Computed values

KBaSeI (P4/mmm) was studied in rMS-RPBEl, where its formation energy per atom equals -1.71 eV/atom.

Within GGA-PBEsol, Bi5SbWO12 (P1) ((010) in-plane biaxial strain of +1.5%) is found to have a calculated lowest direct band-gap energy E_dir of 2.336 eV.

Within v2-sregTM, Fe4Al3 (I4/mmm) (under uniaxial strain of +4.5% in the [001] direction, other dimensions fixed) is found to have a total magnetic moment per atom of 1.27 μB per atom.

PdNi2Sn (P4/mmm) was studied in r2SCAN+rVV10, where its formation energy per atom equals -0.24 eV/atom.

PtNi3Si2 (P4mm) was studied in MACE-MPA-0 (machine-learned potential), where its min. optical phonon freq. at Γ (imag. as negative) equals 86.96 1/cm.

RbGaF4 (P4/mmm) was studied in PET-MAD-S 1.6 (machine-learned potential), where its formation energy per atom equals -3.02 eV/atom.

W5Ag (Cmmm) ((001) in-plane biaxial strain of -1%) was studied in r²SCAN, where its min. optical phonon freq. at Γ (imag. as negative) equals 69.00 1/cm.

Within PET-OMat-S (machine-learned potential), La2MgCd (P4/mmm) is found to have a bulk elastic modulus of 37 GPa.

CaCu4P2 (R-3m) was studied in r²SCAN, where its mean atomic volume equals 14.7 Å3/atom.

Within SevenNet-l3i5 (machine-learned potential), Rb2PdCuCl6 (Fm-3m) is found to have a highest Gamma-point phonon wavenumber of the calculated cell of 240.1 1/cm.

Within r²SCAN, LaYCu2Ga6 (Amm2) is found to have a formation energy per atom of -0.57 eV/atom.

GaB2P3 (Imm2) was studied in HSE, where its calculated lowest direct band-gap energy E_dir equals 1.482 eV.

CrIr3 (Pm-3m) (+1.5% biaxial strain in the (110) plane, other dimensions held) was studied in v2-sregTM, where its total magnetic moment per atom equals 0.33 μB per atom.

Within MACE-MPA-0 (machine-learned potential), HfCr2SiC4 (P3m1) is found to have an elastic constant C44 of 54.74 GPa, a Poisson's ratio νH in the Hill approximation of 0.371, a longitudinal sound speed in the polycrystalline material of 5.893 km s⁻¹, an isotropic aggregate VS of 2.670 km s⁻¹ and a Debye temperature from elastic wave velocities of 395.9 K.

TaCoSi (Cmcm) was studied in GGA-PBEsol, where its formation energy per atom equals -0.71 eV/atom.

Rb2AgCl7 (I4/mmm) was studied in GGA-PBEsol, where its electron effective mass m* equals 0.36 mₑ.

Within r²SCAN, α′-CoFe ((110) in-plane biaxial strain of -1.2%) is found to have an average DOS within approximately ±0.2 eV of the Fermi level of 0.356 states/eV per atom, a Fermi velocity averaged over the Fermi surface of 6.466 10⁵ m/s, a DOS spin polarization near EF of -27.91 %, a max. atomic spin moment ms of 3.078 μB, an E_strained − E_unstrained of 4.415 meV/atom and a mean in-plane stress (negative in compression) of -5.345 GPa. In the lab, unstrained CoFe (ordered CsCl type, Pm-3m) shows an ordered moment of 3.05 μB (for Fe, approximate).

Within GGA-PBEsol, CaZnRuSi2 (I-4m2) is found to have a mean atomic volume of 16.5 Å3/atom.

Within vdW-DF3-opt1, Rb2TeCl6 (I4/m) is found to have an electron effective mass m* of 0.51 mₑ.

CaRhP (I4_1md) was studied in GGA-PBEsol, where its formation energy per atom equals -1.02 eV/atom.

Within HSE, L10 FePt (P4/mmm) is found to have a mean atomic volume of 14.2 Å3/atom. Experimentally, FePt (P4/mmm) has a volume of 13.70 Å³/atom (diffraction).

Within optB88-vdW, Al6P2AsSb3 (P3m1) ((11-20) in-plane biaxial strain of +3%) is found to have a mean atomic volume of 26.8 Å3/atom.

Within rev-vdW-DF2, Hf2Zr2GeSi (C2) is found to have a mean atomic volume of 19.3 Å3/atom.

AgSn3 (R-3m) was studied in GGA-PBEsol, where its elastic constant C44 equals 30.61 GPa.

MgZn3S4 (P3m1) was studied in GGA-PBEsol, where its min. optical phonon freq. at Γ (imag. as negative) equals 50.63 1/cm, its direction-averaged lattice contribution to the thermal conductivity at 300 K equals 17.91 W/mK, its phonon thermal conductivity perpendicular to the c-axis at 300 K equals 20.26 W/mK, its c-axis lattice thermal conductivity at 300 K equals 13.19 W/mK and its lattice thermal conductivity (κxx + κyy + κzz)/3 at 300 K with one isotope per element equals 18.80 W/mK.

Hf3Zr3AuSn (R3) was studied in r²SCAN, where its mean atomic volume equals 21.2 Å3/atom.

Cd7Se4Te3 (R3m) was studied in DFT-LDA (remark: doubtful: it includes the strain energy of another functional's geometry), where its formation energy per atom equals -0.34 eV/atom.

ZnP2 (P6_3/mmc) was studied in HISS+SOC (remark: without LO-TO splitting), where its highest optical phonon frequency at Γ equals 429 1/cm.

Within r2SCAN+SOC, AuAg (P-3m1) is found to have a mean atomic volume of 17.3 Å3/atom.

PbLaO2F (P21/m) was studied in HSE, where its bulk elastic modulus equals 42 GPa.

Tl2NiBr5 (I4mm) was studied in SevenNet-l3i5 (machine-learned potential) (remark: doubtful: it relaxed to a cell whose proportions differ from the given one's by over 8%), where its formation energy per atom equals -0.63 eV/atom.

Within MACE-MPA-0 (machine-learned potential), KRbLaYTe4 (P2/m) is found to have a mean atomic volume of 39.2 Å3/atom.